compound; symmetry; case; experimental value; functional; remark; net spin moment [Bohr magnetons per atom]
intermetallic MnAuCuAl(110) surface; F-43m; d_slab = 8.6 Å; -; LDA; -; 0.98
intermetallic ZrTiAg; -; (100)-cut slab, about 9 Å thick, with lithium in place of the outermost silver; -; LDA; -; 0.14
intermetallic ErCuAl; P-62m; -; saturation moment per atom 2.42 μB (Fe2P type, printed per rare-earth atom); r2SCAN; -; 1.00
intermetallic FeRuCo8Cu6; Fmmm; -; -; SOGGA; -; 1.05
intermetallic RuNiCu2(11-20) surface; R3m; d_slab = 3.9 Å; -; PBEsol; -; 0.18
CoPt3Ni2; C2/m; (100) surface, 12.9 Å film; -; MS1; -; 0.84
titanium manganese antimonide (TiMnSb); Pnma; (100) surface plane, d_slab = 13.4 Å; -; r2SCAN; doubtful; 0.81
Mn2Co4AlSi; C2/m; -; -; r2SCAN; -; 1.13
intermetallic Pd2AgCu3; -; (101)-cut slab, ~8 Å thick ({310} of the parent cubic lattice), outermost Cu replaced by Ni; -; PBEsol; -; 0.10
iron nitride (Fe3N2); Pnma; (100) surface plane, d_slab = 5.7 Å; -; r2SCAN; -; 1.60
intermetallic RhCo4Pt3(010) surface; C2/m; d_slab = 6.6 Å; -; GAM; -; 1.30
rutile VO2(110) surface; -; d_slab = 6.4 Å; -; vdW-DF2; -; 0.33
intermetallic PtNi6Zn2(100) surface; C2/m; d_slab = 7.6 Å; -; HSE06; -; 0.58
intermetallic FeCo5Pd2(11-20) surface; P3m1; d_slab = 3.8 Å; -; r2SCAN; -; 1.72
CoCu3Al5; I-4m2; -; -; PBEsol; -; 0.09
intermetallic FeRuCoNi; Fmmm; -; -; BEEF-vdW; -; 0.90
thallium iron sulfide (TlFeS2); C2/m; (100) surface plane, d_slab = 5.0 Å; -; HSE06; -; 0.75
intermetallic FeCoPt(100) surface; I4mm; d_slab = 5.3 Å; -; HSE12s; -; 2.08
intermetallic MnNi3(0001) surface; P63/mmc; d_slab = 8.1 Å; -; HISS; -; 1.64
PtPdNi2; -; (11-20) film, about 8 Å thick, with Zn for the outermost Pd; -; r2SCAN; -; 0.52
intermetallic Mn5FePt2Ni8; P-1; -; -; PBEsol; -; 1.42
Ti3Au5; P4/mmm; (110) surface, 7.2 Å film; -; PBEsol; -; 0.19
rubidium thallium terbium sulfide (Rb2TlTb3S6); C2/m; -; -; HSE06; -; 1.50
intermetallic MnPt3; P63/mmc; -; MnPt3 (Pm-3m): net moment 1.01 μB/atom (give or take 0.08, on a bulk sample); GAM; -; 1.09
intermetallic Ru2CoNi2Al3(11-20) surface; R3m; d_slab = 6.1 Å; -; r2SCAN; -; 0.43
intermetallic TiMnIrZn(110) surface; F-43m; d_slab = 6.3 Å; -; r2SCAN+rVV10; doubtful; 0.74
Eu2PBr; R-3m; -; -; TM; -; 3.48
Mn2Co4Ga2C; -; (101) film, about 8 Å thick (on the ordered crystal's own axes), with Ni for the outermost Co; -; HSE06; -; 1.11
intermetallic Y4Co3NiSn2; Cm; -; -; HSE06; -; 0.38
vanadium tungsten oxide (VWO5); P4/n; -; -; HSE06; -; 0.14
intermetallic Fe2Ir3Zn; P4/mmm; -; -; PBEsol+SOC; -; 0.59
GdPt2Ge2; P4/nmm; -; -; HSE06; -; 1.48